DFT results

| Formula | Symmetry | System | Theory | Remark | Result | measured |
|---|---|---|---|---|---|---|
| HfTaGaC | P-3m1 | In substituting for Ga, 1 in 8 | r²SCAN | - | a-axis length 3.200 Å; cell length c 13.81 Å; average bond length at the dopant site (12 nearest neighbors) 3.071 Å; relative change in mean atomic volume 1.203 % | - |
| Y2CuS2Te2O14 | P-1 | Al substituting for S, 1 in 6 | r²SCAN | - | a-axis length 5.083 Å; b-axis lattice constant 7.827 Å; cell length c 8.179 Å; average bond length at the dopant site (4 nearest neighbors) 1.757 Å; relative change in mean atomic volume -2.500 % | - |
| Bi2O2S | C2/c | Pb replacing Bi, 1/16 substitution | PBEsol | - | a-axis length 9.790 Å; b-axis lattice constant 6.585 Å; cell length c 6.808 Å; average bond length at the dopant site (3 nearest neighbors) 2.424 Å; relative change in mean atomic volume -0.568 % | - |
| Pt2PuSi2 | P4/nmm | - | PBEsol | not the ground state | a-axis length 4.179 Å; cell length c 9.782 Å | - |
| Y2PdGa2 | C2/m | - | r²SCAN | - | a-axis length 10.62 Å; b-axis lattice constant 4.315 Å; cell length c 10.53 Å; ρ 6.561 g/cm3; mean nearest-neighbor separation 2.757 Å; lattice parameter β (conventional cell) 117.3 degrees | - |
| Al2InNiIr2Ti3 | Amm2 | - | r²SCAN | - | a-axis length 3.045 Å; b-axis lattice constant 12.51 Å; cell length c 7.229 Å | - |
| Mo2Ti2CN3 | P3m1 | Sn replacing Ti (next to 3 C and 3 N), 1/8 substitution | r²SCAN | - | a-axis length 2.912 Å; cell length c 11.07 Å; average bond length at the dopant site (6 nearest neighbors) 2.228 Å; relative change in mean atomic volume 1.736 % | - |
| Pb8SSe7 | Pmmm | - | r²SCAN | - | a-axis length 4.347 Å; b-axis lattice constant 8.695 Å; cell length c 12.33 Å | - |
| GaAgV4C2 | P-6m2 | - | r²SCAN | - | a-axis length 2.915 Å; cell length c 13.19 Å; ρ 6.935 g/cm3; mean nearest-neighbor separation 2.194 Å; min. internuclear distance 1.989 Å | - |
| C15 Rh2Lu | - | - | r²SCAN | - | a-axis length 7.415 Å | a = 7.412 Å (C15 Cu2Mg type) |
| Au2V | Cmcm | - | PBEsol | doubtful | a-axis length 8.514 Å | a = 8.482, b = 4.81, c = 4.684 Å (diffraction, on the paper's own axes) |
| SnTiS4 | P-3m1 | Al replacing Ti, x_Al = 25% | r2SCAN+D3(BJ) | - | a-axis length 3.556 Å; cell length c 22.97 Å; average bond length at the dopant site (6 nearest neighbors) 2.400 Å; relative change in mean atomic volume -0.829 % | - |